HSE06 run on alpha-NbO2 (I41/a, No. 88) finished: calculated smallest direct gap = 1.604 eV
HSE06 run on CuN3 (I41/amd, No. 141), pressure: 4 GPa finished: calculated smallest direct gap = 1.898 eV; vs measured: CuN3 (I41/a) at ambient pressure: band gap 4.17 eV
LDA+U run on TaCoSr2O6 (Fm-3m, No. 225) finished: calculated smallest direct gap = 2.323 eV
HSE06 run on YbFCl (P4/nmm, No. 129) (remark: doubtful: two programs disagree under PBEsol; 4f levels left out) finished: calculated smallest direct gap = 7.473 eV
mTASK run on WTl6O12 (R-3, No. 148) finished: calculated smallest direct gap = 0.883 eV
HSE06+D3(BJ) run on LiO2F (P42/ncm, No. 138) finished: calculated smallest direct gap = 3.711 eV
LDA run on C5FeSe5 (C2/c, No. 15) finished: calculated smallest direct gap = 1.559 eV
EV93 run on Bi2TeO6 (Cmce) finished: calculated smallest direct gap = 1.848 eV
rev-vdW-DF2 run on BiSeI (P21/m, No. 11) finished: calculated smallest direct gap = 1.363 eV; vs measured: BiSeI (Pnma): smallest direct gap 1.39 eV (film, room-temperature photoluminescence peak)
GW (G0W0 from HSE06) run on In2HfSiO7 (Cm), +1.6% uniaxial strain along [001], other dimensions held finished: calculated smallest direct gap = 5.167 eV
HSE06 run on HgSb2SeSCl2 (Cm, No. 8), biaxially strained by +1% in the (100) plane finished: calculated smallest direct gap = 1.960 eV
MN15 run on Sn6H18F2N2Pd (C2/m, No. 12), pressure: 6 GPa finished: calculated smallest direct gap = 4.572 eV